Computed values

FeRe2O8 (ferrous perrhenate) in C2/m by r2SCAN+U => volume 18.8 Å³ per atom
Cs2RuO4 in C2/m by r2SCAN+rVV10 => volume 21.9 Å³ per atom
intermetallic Au2InBi in P-6m2 by r2SCAN => volume 24.1 Å³ per atom
VFe in Pm-3m by PBE => volume 11.9 Å³ per atom [measured: volume = 12.32 Å³/atom (diffraction)]